Computed values

We ran r2SCAN on polar o-ZrO<sub>2</sub> with 6.25% of the cations replaced by Ca and 3.12% of the O sites left vacant as compensation ((001) growth plane, 0% biaxial strain, disorder represented by a single quasi-random Zr<sub>30</sub>Ca<sub>2</sub>O<sub>62</sub> supercell) (remark: not checked against measurements; the polar phase is strongly distorted) and found that its lattice constant a is 5.239 Å, its lattice constant b is 5.101 Å and its lattice constant c is 5.147 Å.

When Y,Cl-codoped polar orthorhombic Hf<sub>0.5</sub>Zr<sub>0.5</sub>O<sub>2</sub> (Pca2₁) with Y on 6.25% of cation sites and Cl on 3.12% of anion sites (zero stress, one Hf<sub>15</sub>Zr<sub>15</sub>Y<sub>2</sub>O<sub>62</sub>Cl<sub>2</sub> special quasirandom structure (SQS)) is calculated with LDA (remark: not checked against measurements), the lattice constant a is 5.242 Å, the lattice constant b is 5.047 Å and the lattice constant c is 5.050 Å.

We ran LDA on (In, La) co-doped layered hexagonal AlN with 8.33% In and 8.33% La on the cation sites, layers held flat (zero stress, one Al<sub>40</sub>In<sub>4</sub>La<sub>4</sub>N<sub>48</sub> special quasirandom structure (SQS)) (remark: not checked against measurements) and found that its lattice constant a is 3.382 Å and its lattice constant c is 4.365 Å.

When rs-ZnO with 4.17 cation% Li and 4.17 cation% Sc (zero stress, one Zn<sub>44</sub>Li<sub>2</sub>Sc<sub>2</sub>O<sub>48</sub> special quasirandom structure (SQS)) is calculated with r2SCAN (remark: not checked against measurements), the lattice constant a is 4.271 Å.

When layered hexagonal (held flat) GaN with Ca on 33.3% of the cation sites and Nb on 16.7% of the cation sites (stress-free, one quasi-random Ga24Ca16Nb8N48 cell) is calculated with r2SCAN (remark: not checked against measurements), the lattice constant a is 3.707 Å and the lattice constant c is 4.510 Å.

We ran r2SCAN on (Li, Y) co-doped layered hexagonal ZnO with 16.7% Li and 16.7% Y on the cation sites, layers held flat (zero stress, one Zn<sub>32</sub>Li<sub>8</sub>Y<sub>8</sub>O<sub>48</sub> special quasirandom structure (SQS)) (remark: not checked against measurements) and found that its lattice constant a is 3.497 Å and its lattice constant c is 4.543 Å.

When perovskite CaTiO<sub>3</sub> with 4 K on the Ca site and 4 Ta on the Ti site in 8 formula units (single SQS, zero stress, space group P1, pseudocubic axes with a ≤ b ≤ c) is calculated with r2SCAN+rVV10 (remark: not checked against measurements), the lattice constant a is 3.903 Å, the lattice constant b is 3.909 Å, the lattice constant c is 3.913 Å and the volume per formula unit is 59.70 Å³.

We ran r2SCAN+rVV10 on Al<sub>0.75</sub>Sc<sub>0.25</sub>N in the zinc blende structure with calcium occupying 4.17% of the cation sites and oxygen 4.17% of the anion sites (zero stress, one Al<sub>34</sub>Sc<sub>12</sub>Ca<sub>2</sub>N<sub>46</sub>O<sub>2</sub> special quasirandom structure (SQS)) (remark: not checked against measurements) and found that its lattice constant a is 4.520 Å.

We ran RPBE on cubic ScAl<sub>3</sub> [No. 221] (L12 structure, under a constant hydrostatic tension of 2 GPa) and found that its lattice constant a is 4.171 Å. Measurements on ScAl3 (L12 ordered cubic, Pm-3m) at ambient pressure find a = 4.103 Å (300 K).

When layered hexagonal (held flat) Al0.75Sc0.25N with Ca on 8.33% of the cation sites and Zr on 8.33% of the cation sites (stress-free, one quasi-random Al28Sc12Zr4Ca4N48 cell) is calculated with LDA (remark: not checked against measurements), the lattice constant a is 3.469 Å and the lattice constant c is 4.321 Å.

When ZnO in the flat-layer P6_3/mmc-type hexagonal structure (planarity imposed), 25% of cation sites occupied by Be (pinned to the wurtzite polymorph's (0001) surface mesh, biaxial in-plane strain of -2%, cation disorder from a single Zn<sub>36</sub>Be<sub>12</sub>O<sub>48</sub> SQS) is calculated with LDA (remark: not checked against measurements), the lattice constant a is 2.993 Å and the lattice constant c is 5.401 Å.

We ran LDA on NaCl-type MgO supercell (16 f.u.) with 2 B substituting for Mg and 1 Mg vacancy (lowest arrangement found, stress-free, space group Fmm2, pseudocubic axes a ≤ b ≤ c) (remark: not checked against measurements) and found that its lattice constant a is 4.090 Å, its lattice constant b is 4.090 Å, its lattice constant c is 4.295 Å, its volume per formula unit is 17.96 Å³ and its largest deviation of a cell angle from 90° is 1.7 degrees.

When oxygen-deficient Al-doped rutile TiO<sub>2</sub> (2 Ti-site Al and 1 O vacancy in 8 f.u.) (pseudomorphic (110) film on MoO<sub>2</sub>, lowest-energy arrangement identified, space group P1, parent rutile axes, a ≤ b) is calculated with r2SCAN+rVV10 (remark: not checked against measurements; the film keeps a shear from its dopants' order), the lattice constant a is 4.717 Å, the lattice constant b is 4.718 Å and the lattice constant c is 2.781 Å.

We ran LDA on wurtzite Zn0.67Mg0.33O with In on 4.17% of the cation sites and compensating vacancies on 2.08% of the cation sites (stress-free, one quasi-random Zn29Mg16In2O48 cell) (remark: not checked against measurements) and found that its lattice constant a is 3.238 Å and its lattice constant c is 5.056 Å.

We ran PBEsol on a (100)-oriented anatase TiO<sub>2</sub>/SnO<sub>2</sub> superlattice (2 and 2 cation planes in turn, stress-free, space group Pmna, the ideal anatase cell's axes) (remark: not checked against measurements) and found that its lattice constant a is 3.850 Å, its lattice constant b is 3.922 Å, its lattice constant c is 9.995 Å and its volume per formula unit is 37.73 Å³.

When ZnS in the flat-layer P6_3/mmc-type hexagonal structure (planarity imposed), 8.33% of cation sites occupied by Mg (zero stress, one Zn<sub>44</sub>Mg<sub>4</sub>S<sub>48</sub> special quasirandom structure (SQS)) is calculated with r2SCAN (remark: not checked against measurements), the lattice constant a is 3.961 Å and the lattice constant c is 5.924 Å.

When layered hexagonal (held flat) AlN with Zr on 6.25% of the cation sites and compensating vacancies on 2.08% of the cation sites (clamped to the wurtzite phase's (0001) plane at +1% biaxial strain, one quasi-random Al44Zr3N48 cell) is calculated with PBEsol (remark: not checked against measurements), the lattice constant a is 3.189 Å and the lattice constant c is 4.382 Å.

We ran PBEsol on rocksalt MgO with 4 Mg replaced by Zn in a supercell of 16 formula units (one quasi-random cell, stress-free, space group Fmm2, pseudocubic axes a ≤ b ≤ c) (remark: not checked against measurements) and found that its lattice constant a is 4.225 Å, its lattice constant b is 4.225 Å, its lattice constant c is 4.225 Å and its volume per formula unit is 18.85 Å³.

When (Mg, Hf) co-doped layered hexagonal AlN with 8.33% Mg and 8.33% Hf on the cation sites, layers held flat (pinned to the wurtzite polymorph's (0001) surface mesh, biaxial in-plane strain of +3%, cation disorder from a single Al<sub>40</sub>Mg<sub>4</sub>Hf<sub>4</sub>N<sub>48</sub> SQS) is calculated with PBEsol (remark: not checked against measurements), the lattice constant a is 3.275 Å and the lattice constant c is 4.324 Å.

We ran r2SCAN on GaN in the NaCl (B1) structure containing 4.17% iron on the metal sites (zero stress, one Ga<sub>46</sub>Fe<sub>2</sub>N<sub>48</sub> special quasirandom structure (SQS)) (remark: not checked against measurements) and found that its lattice constant a is 4.221 Å.

When zinc blende GaN with Be on 25% of the cation sites and Si on 25% of the cation sites (stress-free, one quasi-random Ga24Be12Si12N48 cell) is calculated with LDA (remark: not checked against measurements), the lattice constant a is 4.251 Å.

When rock salt Al0.75Sc0.25N with As on 4.17% of the anion sites (stress-free, one quasi-random Al36Sc12N46As2 cell) is calculated with PBEsol (remark: not checked against measurements), the lattice constant a is 4.234 Å.

When perovskite SrHfO<sub>3</sub> with 1 In substituting for Hf and 1 H interstitial per 8 formula units (most stable configuration found, fully relaxed, P1 symmetry, pseudocubic a ≤ b ≤ c) is calculated with PBEsol (remark: not checked against measurements), the lattice constant a is 4.070 Å, the lattice constant b is 4.086 Å, the lattice constant c is 4.096 Å, the volume per formula unit is 68.13 Å³, the mean bond angle at the anions that join octahedra is 155.2 degrees and the largest deviation of a cell angle from 90° is 0.7 degrees.

When polar orthorhombic (Pca21) HfO<sub>2</sub> with La on 12.5% of the cation sites and compensating vacancies on 3.12% of the O sites, with the dopants filling adjacent cation planes in turn, normal to the polar phase's b axis (fully relaxed Hf<sub>28</sub>La<sub>4</sub>O<sub>62</sub> supercell) is calculated with r2SCAN+rVV10 (remark: not checked against measurements), the lattice constant a is 5.272 Å, the lattice constant b is 5.109 Å and the lattice constant c is 5.123 Å.

We ran PBEsol on layered hexagonal (held flat) Al0.67Sc0.33N with Ca on 2.08% of the cation sites and Si on 2.08% of the cation sites (stress-free, one quasi-random Al30Sc16SiCaN48 cell) (remark: not checked against measurements) and found that its lattice constant a is 3.449 Å and its lattice constant c is 4.268 Å.

We ran PBEsol on sphalerite-structure GaN:(Mg,Ta) with 8.33 at.% Mg and 4.17 at.% Ta relative to all cations (zero stress, one Ga<sub>42</sub>Mg<sub>4</sub>Ta<sub>2</sub>N<sub>48</sub> special quasirandom structure (SQS)) (remark: not checked against measurements) and found that its lattice constant a is 4.531 Å.

When perovskite-type NaTaO<sub>3</sub> ((111) epilayer with +2% biaxial strain, sp. gr. P21/c, pseudocubic a ≤ b ≤ c) is calculated with r2SCAN+rVV10 (remark: not checked against measurements), the lattice constant a is 3.897 Å, the lattice constant b is 3.897 Å, the lattice constant c is 3.909 Å, the volume per formula unit is 59.32 Å³, the mean bond angle at the anions that join octahedra is 157.8 degrees and the largest deviation of a cell angle from 90° is 1.4 degrees.

When GaN in the flat-layer P6_3/mmc-type hexagonal structure (planarity imposed), 16.7% of cation sites occupied by In (pinned to the wurtzite polymorph's (0001) surface mesh, biaxial in-plane strain of +1%, cation disorder from a single Ga<sub>40</sub>In<sub>8</sub>N<sub>48</sub> SQS) is calculated with r2SCAN (remark: not checked against measurements), the lattice constant a is 3.276 Å and the lattice constant c is 5.119 Å.

We ran LDA on rs-AlN with 12.5 cation% Li and 25 cation% Hf (zero stress, one Al<sub>30</sub>Hf<sub>12</sub>Li<sub>6</sub>N<sub>48</sub> special quasirandom structure (SQS)) (remark: not checked against measurements) and found that its lattice constant a is 4.200 Å.

When anatase TiO<sub>2</sub> co-doped with 1 B substituting for Ti and 1 interstitial H per 16 formula units (lowest-energy configuration found, zero stress, space group P1, axes of the ideal anatase cell with a ≤ b) is calculated with LDA (remark: not checked against measurements), the lattice constant a is 3.734 Å, the lattice constant b is 3.744 Å, the lattice constant c is 9.456 Å, the volume per formula unit is 33.04 Å³ and the largest deviation of a cell angle from 90° is 0.8 degrees.

When layered hexagonal (held flat) AlN with Y on 8.33% of the cation sites (clamped to the wurtzite phase's (0001) plane at -3% biaxial strain, one quasi-random Al44Y4N48 cell) is calculated with PBEsol (remark: not checked against measurements), the lattice constant a is 3.079 Å and the lattice constant c is 5.562 Å.

We ran r2SCAN+rVV10 on rock salt AlN with Sb on 8.33% of the cation sites (stress-free, one quasi-random Al44Sb4N48 cell) (remark: not checked against measurements) and found that its lattice constant a is 4.149 Å.